Calculated properties

As measured, unstrained Ga2La (P6/mmm) has a = 4.309, c = 4.425 Å (293 K, diffraction). Calculations on Ga2La (space group P6/mmm) ((0001)-plane biaxial strain: +1.5%) with DFT-PBEsol yield a unit-cell edge length a of 4.360 angstrom, a cell parameter along the c axis of 4.316 angstrom, a ρ_calc of 6.505 g/cc, a mean nearest-neighbour distance of 2.783 angstrom, a d_min(La–first shell) of 3.316 angstrom and a maximum distance from La to its first-shell neighbors of 3.316 angstrom.
With DFT-PBE, we obtain for CdZnNbVO7 (space group P1) (-3% biaxial strain in the (001) plane, other dimensions held) (remark: doubtful) an energy relative to the unstrained structure of 17.24 meV/atom.